NbTaZr4Si4 in P4/m, No. 83 | SevenNet-l3i5 (machine-learned potential) | volume 18 Å3/atom
MgSc3O in Pm-3m, No. 221 | r²SCAN+D3(BJ) | density of states within about 0.4 eV of the Fermi energy 0.593 states/eV per atom
Ga2Ni4La2Ca in C2/m, No. 12, Mn_Ni center (4-fold site), 1 out of 12 | DFT (PBEsol) | energy of substitution 1.2 eV
W2SeTe3 in P2_1/m, No. 11 | rev-vdW-DF2 | mh* (harmonic average over directions) 1.645 m₀
NiAlTe2Br2 in P-1, No. 2 | r²SCAN-L | density of states within about 0.4 eV of the Fermi energy 0.323 states/eV per atom
D0c AlPt3, Pb_Pt center (site 1 of 2), 1 out of 24 | DFT (PBEsol) | density of states within about 0.4 eV of the Fermi energy 0.432 states/eV per atom
CsAgF3 in Cmmm, neutral F vacancy (site 1 of 2), 30-atom cell, from the pure elements | r2SCAN meta-GGA | formation enthalpy 2.2 eV
Ti4CdMg3N8 in P1, No. 1 | PET-OMat-S+D3(BJ) (machine-learned potential) (remark: doubtful: the cell and its end members may not have kept one structure) | formation energy referenced to the Pna21 phases of CdTiN2 and MgTiN2 44.00 meV/atom
(11-20) ilmenite-type ZnSiO3 surface in R-3, No. 148, film thickness 4.8 Å | DFT (PBEsol) | surface energy 1.2 J/m2
(110) Ni2Co3Fe surface in C2/m, No. 12, film thickness 9.6 Å | r2SCAN meta-GGA (remark: doubtful: it includes the strain energy of another functional's geometry) | surface energy 2.5 J/m2
Co8Nb2TaTi in P-4m2, No. 115, Ta_Nb^{0} center, 24-atom supercell, referenced to the pure elements | BEEF-vdW (remark: doubtful: it includes the strain energy of another functional's geometry) | formation enthalpy -0.2 eV
Cu2Zr2P3 in P-1, No. 2 | r²SCAN+SOC | density of states within about 0.4 eV of the Fermi energy 0.342 states/eV per atom
Cr5Ta3N4 in P4mm, No. 99, Mo_Cr center (site 5 of 5), with 20% molybdenum | DFT-LDA (remark: doubtful) | density of states within about 0.4 eV of the Fermi energy 0.442 states/eV per atom | spin polarization ratio near the Fermi energy 14.37 % | net μ_spin per cell 1.492 Bohr magnetons | largest local magnetic moment (spin contribution) 1.763 Bohr magnetons
CdPb3S2Se2 in R-3m, No. 166 | r2SCAN meta-GGA | volume 26 Å3/atom
Sc4In2O in I4/mmm | SevenNet-0 (machine-learned potential) (remark: doubtful: it relaxed to a cell whose proportions differ from the given one's by over 8%; without LO-TO splitting) | highest phonon wavenumber at q = 0 (without LO–TO splitting) 338 cm-1
ZnCd3Se8 in R-3 | MACE-MPA-0 (machine-learned potential) | bulk modulus K 51 GPa
UGeTe in I4/mmm, (100) surface, 8.1 Å film | DFT-LDA | magnetization M 0.6 μB per atom
In2ZnSc in P4/mmm, No. 123 | DFT (PBEsol) | density of states within about 0.4 eV of the Fermi energy 0.389 states/eV per atom
In3Al5Pt6Si in R3, No. 146 | r2SCAN meta-GGA | bulk modulus K 156 GPa
TaTi5N6 in C2/m, No. 12 | r2SCAN meta-GGA | density of states within about 0.4 eV of the Fermi energy 0.427 states/eV per atom
(11-20) Zn2Zr3Sc2 surface in R3m, No. 160, film thickness 7.2 Å | r²SCAN+SOC | density of states within about 0.2 eV of the Fermi energy 1.202 states/eV per atom
Zn5BeS3Se3 in Cm, No. 8, As_S center (site 2 of 3), 1 out of 9 | r²SCANh | calculated widest band gap in the vicinity of the Fermi level 2.117 eV | net μ_spin per cell 1 Bohr magnetons | largest local magnetic moment (spin contribution) 0.272 Bohr magnetons
V2Zn3O8 in Cmce, No. 64, Cu_V center, 1 out of 4 | HSE06 hybrid DFT (remark: doubtful: the cell isn't fully relaxed) | calculated widest band gap in the vicinity of the Fermi level 1.840 eV | calculated E_gap (HOMO-LUMO) 1.840 eV | net μ_spin per cell 4 Bohr magnetons | largest local magnetic moment (spin contribution) 0.963 Bohr magnetons [measured: undoped V2Zn3O8 (Cmce): band gap = 2.96 eV (powder, UV-vis absorption edge with integrating sphere)]
ZrIrAs in Imm2 | DFT (PBEsol) | density of states within about 0.2 eV of the Fermi energy 0.404 states/eV per atom
PbCdKCs in Ama2, No. 40, In_Pb center, 1 out of 8 | r²SCAN+rVV10 | net μ_spin per cell 1 Bohr magnetons | largest local magnetic moment (spin contribution) 0.138 Bohr magnetons
Ge3S2I2 in C2/m | GAM | effective mass of electrons 0.24 m₀
NiNa4TeO6 in P-1, No. 2, V_Ni^{0} center, 48-atom host supercell | r²SCAN+rVV10 | calculated widest band gap in the vicinity of the Fermi level 1.007 eV | calculated E_gap (HOMO-LUMO) 0.227 eV
BiIn2Pt9 in P4/mmm, No. 123, Bi_In^{0} center, 24-atom supercell, referenced to the pure elements | MACE-MPA-0 (machine-learned potential) | formation enthalpy 1.5 eV
PbAgNaSe2 in P2/c, No. 13 | HSE06 hybrid DFT | volume 28 Å3/atom
X1-La2SiO5, Ti_La center (8-fold site), 1 out of 8 | DD-PBE0 | calculated widest band gap in the vicinity of the Fermi level 4.645 eV | calculated E_gap (HOMO-LUMO) 4.645 eV | net μ_spin per cell 1 Bohr magnetons | largest local magnetic moment (spin contribution) 0.750 Bohr magnetons [measured: La2SiO5 (P21/c): optical gap = 4.94 eV (undoped, indirect Tauc plot, diffuse reflectance)]
VSe2, I_Se center in a sheet, with 12.5% iodine | r2SCAN meta-GGA (remark: doubtful) | ionization potential (IP) 4.9 eV
AuPd4Ba2Ge3 in P-4m2, No. 115 | r2SCAN meta-GGA | density of states within about 0.4 eV of the Fermi energy 0.513 states/eV per atom